Computed values

AlCo<sub>3</sub> (Fm-3m, no. 225) was studied in the RPA on the volume (on r2SCAN's orbitals), where its V<sub>0</sub> (RPA) equals 11.55 Å³/atom.
Within the RPA on the volume (on r2SCAN's orbitals), Ag<sub>6</sub>Al (C2/m, no. 12) is found to have a V<sub>0</sub> (RPA) of 16.80 Å³/atom.
AlC<sub>2</sub>Th<sub>2</sub> (I4/mmm, no. 139) was studied in the RPA on the volume (on r2SCAN's orbitals), where its V<sub>0</sub> (RPA) equals 18.65 Å³/atom.
Within the RPA on the volume (on r2SCAN's orbitals), Sr2ScSbO6 (P21/c) is found to have a V<sub>0</sub> (RPA) of 12.94 Å³/atom.
LiAgO (I4/mmm) was studied in the RPA on the volume (on r2SCAN's orbitals), where its V<sub>0</sub> (RPA) equals 13.20 Å³/atom.
PuNi3-type Fe<sub>3</sub>Th was studied in the RPA on the volume (on r2SCAN's orbitals), where its V<sub>0</sub> (RPA) equals 16.72 Å³/atom. In experiments on it, the volume is 16.27 Å³/atom (diffraction).
Within the RPA on the volume (on r2SCAN's orbitals), La<sub>2</sub>PbTe (R-3m, no. 166) is found to have a V<sub>0</sub> (RPA) of 34.77 Å³/atom.
Ag<sub>6</sub>Ge<sub>2</sub>Sr (P4/mmm, no. 123) was studied in the RPA on the volume (on r2SCAN's orbitals), where its V<sub>0</sub> (RPA) equals 19.43 Å³/atom.